According to DFT (r2SCAN), hexagonal Pd2Si ((11-20) in-plane biaxial strain of -1%) has a cell volume per atom of 14.0 Å3/atom. Experiment gives unstrained Pd2Si (P-62m) a volume of 13.94 Å³/atom (diffraction).

According to DFT (PBEsol), NbV3O10 [P1] (at 6 GPa) has a cell volume per atom of 11.7 Å3/atom.

According to DFT (PBEsol), SrCaMg2Zn2Ge4 [C222, No. 21] (-1% axial strain in the [001] direction) has a cell volume per atom of 20.7 Å3/atom.

At the PET-OMat-S (machine-learned potential) level, Zr3TaC2N2 [R-3m, No. 166] shows a cell volume per atom of 12.1 Å3/atom.